ScTa6Nb2 (#164) was studied in SCAN+rVV10 (remark: doubtful), where its density of states N(E) averaged over approximately EF ± 0.2 eV equals 1.143 states/eV per atom. ReCr5 (#65) was studied in revTPSS, where its density of states N(E) averaged over approximately EF ± 0.2 eV equals 0.903 states/eV per atom. TaTi5Pt2 (#115) (using the TaTi5Fe2 cell parameters) was studied in PBEsol, where its density of states N(E) averaged over approximately EF ± 0.2 eV equals 0.880 states/eV per atom, its isotropic shear modulus μ (Hill approximation) equals 97.63 GPa, its E_Hill equals 259.3 GPa, its elastic constant C11 equals 434.2 GPa, its elastic constant C12 equals 190.2 GPa and its elastic constant C13 equals 154.2 GPa. Within r2SCAN, CrRh6Pt (P4/mmm) is found to have a density of states N(E) averaged over approximately EF ± 0.2 eV of 1.036 states/eV per atom, a spin polarization near EF of 21.10 %, an isotropic shear modulus μ (Hill approximation) of 145.9 GPa, an E_Hill of 366.4 GPa, an elastic constant C11 of 391.2 GPa and an elastic constant C12 of 188.9 GPa. Hf2Al (#139) was studied in PBEsol, where its density of states N(E) averaged over approximately EF ± 0.2 eV equals 0.451 states/eV per atom, its Fermi velocity averaged over the Fermi surface equals 5.280 10⁵ m/s, its isotropic shear modulus μ (Hill approximation) equals 45.92 GPa, its E_Hill equals 121.9 GPa, its elastic constant C11 equals 149.3 GPa and its elastic constant C12 equals 89.23 GPa. Within LDA, gamma-zirconium monohydride (#131) (+1.6% (001) biaxial strain) is found to have a density of states N(E) averaged over approximately EF ± 0.2 eV of 0.546 states/eV per atom, a strain energy of 2.259 meV/atom and an average of the two in-plane principal stresses (tension taken as positive) of 2.084 GPa. ordered Sn0.5Ge2.5Pb (#25) (-1.5% [001] uniaxial strain) was studied in MS1, where its density of states N(E) averaged over approximately EF ± 0.2 eV equals 0.128 states/eV per atom. Within HSE06, Fe3Sn (#194) is found to have a density of states N(E) averaged over approximately EF ± 0.2 eV of 0.315 states/eV per atom, a spin polarization near EF of -23.87 % and a maximum spin magnetic moment on a single atom of 3.076 μ_B. Experiment gives it an ordered moment of 2.2 μB (for Fe, saturation magnetisation). Within PBEsol, beta1-Cu3Al (Fm-3m) is found to have a density of states N(E) averaged over approximately EF ± 0.2 eV of 0.265 states/eV per atom and a Fermi velocity averaged over the Fermi surface of 11.82 10⁵ m/s. NiCo6Ge (#187) (+0.75% (0001) biaxial strain) was studied in HSE06, where its density of states N(E) averaged over approximately EF ± 0.2 eV equals 0.213 states/eV per atom, its spin polarization near EF equals -21.63 % and its maximum spin magnetic moment on a single atom equals 2.017 μ_B. NbW2AgAl5 (#5) (+0.5% (100) biaxial strain) was studied in WC, where its density of states N(E) averaged over approximately EF ± 0.2 eV equals 0.545 states/eV per atom. Within AM05, WIr (Cmmm) is found to have a density of states N(E) averaged over approximately EF ± 0.2 eV of 0.725 states/eV per atom and a Fermi velocity averaged over the Fermi surface of 4.096 10⁵ m/s. Ti2C (dititanium carbide) (#164) was studied in PBEsol, where its density of states N(E) averaged over approximately EF ± 0.2 eV equals 0.761 states/eV per atom and its Fermi velocity averaged over the Fermi surface equals 2.428 10⁵ m/s. Within PBEsol, Sr6AgIn (#139) (-0.75% [110] uniaxial strain) is found to have a density of states N(E) averaged over approximately EF ± 0.2 eV of 0.949 states/eV per atom, a strain energy of 0.242 meV/atom and a uniaxial tensile stress (negative in compression) of -0.187 GPa. Within mBEEF, Fe6Co2PtNi (#99) is found to have a density of states N(E) averaged over approximately EF ± 0.2 eV of 0.444 states/eV per atom, a spin polarization near EF of -41.18 % and a maximum spin magnetic moment on a single atom of 3.148 μ_B. Ti2AuAl (#139) was studied in PBEsol, where its density of states N(E) averaged over approximately EF ± 0.2 eV equals 1.261 states/eV per atom and its Fermi velocity averaged over the Fermi surface equals 3.058 10⁵ m/s. Within LDA, V3CuN (#221) (using the Co3CuN cell parameters) is found to have a density of states N(E) averaged over approximately EF ± 0.2 eV of 0.790 states/eV per atom, an isotropic shear modulus μ (Hill approximation) of 168.8 GPa, an E_Hill of 451.9 GPa, an elastic constant C11 of 818.1 GPa, an elastic constant C12 of 292.9 GPa and an elastic constant C44 of 124.6 GPa. 4H-Ag (P63/mmc) (-1% uniaxial strain along [0001]) was studied in AM05, where its density of states N(E) averaged over approximately EF ± 0.2 eV equals 0.278 states/eV per atom and its Fermi velocity averaged over the Fermi surface equals 13.51 10⁵ m/s. Within PBEsol, Sc4As3 (#166) (at a pressure of 4 GPa) is found to have a density of states N(E) averaged over approximately EF ± 0.2 eV of 0.481 states/eV per atom. YNi2Pb (#194) (using the YNi2Ga cell parameters) was studied in SCAN+rVV10, where its density of states N(E) averaged over approximately EF ± 0.2 eV equals 0.501 states/eV per atom. PdSn4 (#68) (+3% biaxial (001) strain at constant perpendicular cell length) was studied in OFR2 (remark: doubtful), where its density of states N(E) averaged over approximately EF ± 0.2 eV equals 0.431 states/eV per atom. Within rVV10, Co2Ga2Se5 (#164) (at a pressure of 3 GPa) (remark: doubtful) is found to have a density of states N(E) averaged over approximately EF ± 0.2 eV of 0.270 states/eV per atom. AgCu2AsTe3S (Cm) was studied in PBEsol, where its density of states N(E) averaged over approximately EF ± 0.2 eV equals 0.205 states/eV per atom. Within r2SCAN+D3(BJ), ZrTeS2 (Pm) is found to have a density of states N(E) averaged over approximately EF ± 0.2 eV of 0.037 states/eV per atom.